Computed values

The (001) surface of MoRh2 [Pnma] (16.4 Å film) was studied in PBEsol, where its density of states within about 0.2 eV of the Fermi level equals 0.706 states/eV per atom. Within HISS, Fe3Ir(1 0 0) [#59] (4.0 Å film) is found to have a calculated band gap of 0.0 eV. Within HSE06, NaLiO2 [#65] is found to have a density of 2.058 g/cm³, a mean distance to the nearest neighbour of 1.768 Å, a mean distance from Li to its 4 nearest neighbours of 1.954 Å and a mean distance from Na to its 4 nearest neighbours of 2.240 Å. Within HSE06, Ta3Se4(0001) [#176] (8.5 Å film) is found to have a density of states within about 0.2 eV of the Fermi level of 0.438 states/eV per atom. Within vdW-DF3-opt2, InBiTe(0 1 0) [#62] (8.9 Å film) (remark: doubtful: it includes the strain energy of another functional's geometry) is found to have a surface energy of 0.6 J/m². Zr2TaSe6 [#12] was studied in rVV10, where its volume equals 25 Å³ per atom. Within r2SCAN+rVV10, Ni4AuGa3 [#123] is found to have a density of states within about 0.4 eV of the Fermi level of 0.481 states/eV per atom. A neutral platinum-on-tellurium antisite in PtSTe [#12] (36-atom cell, from the pure elements) was studied in r2SCAN+rVV10, where its defect formation energy equals 1.4 eV. P substituting for Se (site 2 of 3) in BaSe3 [P21212] (1 in 24) was studied in LDA, where its calculated widest gap near the Fermi level equals 0.371 eV and its calculated gap between filled and empty levels equals 0.000 eV. In experiments on undoped BaSe3 (P-421m), the band gap is 1.6 eV (powder, optical absorption edge). AgCuO2(0 1 0) [#14] (4.9 Å film) was studied in r2SCAN, where its surface energy equals 1.2 J/m². A neutral Se vacancy (site 4 of 4) in KCr5Se8 [C2/m] (28-atom cell) was studied in optPBE-vdW, where its net spin moment of the cell equals 32 μB and its largest spin moment on one atom equals 3.416 μB. Within AM05, aluminum incorporated on the molybdenum sublattice in D019 MoCo3 [#194] (1 in 6) (remark: doubtful: it includes the strain energy of another functional's geometry) is found to have a substitution energy of -0.5 eV. A neutral scandium-on-antimony antisite (site 3 of 3) in ScSb3Se6 [#1] (30-atom cell, from the pure elements) was studied in LDA (remark: doubtful: it includes the strain energy of another functional's geometry), where its defect formation energy equals -3.5 eV. Within HSE06, Mg4CuIn(0 0 1) [#15] (9.9 Å film) is found to have a work function of 3.6 eV. Sr2Ni2Sn2N [C2/m] was studied in SevenNet-l3i5 (machine-learned potential) (remark: without LO-TO splitting), where its top optical phonon equals 678 cm⁻¹. Within PBEsol, silicon incorporated on the iron sublattice (next to 8 Fe) in D03 Fe3Ga (16.7% Si) is found to have a density of states within about 0.4 eV of the Fermi level of 0.871 states/eV per atom, a spin polarisation near the Fermi level of 21.17 %, a net spin moment of the cell of 2.622 μB and a largest spin moment on one atom of 2.283 μB.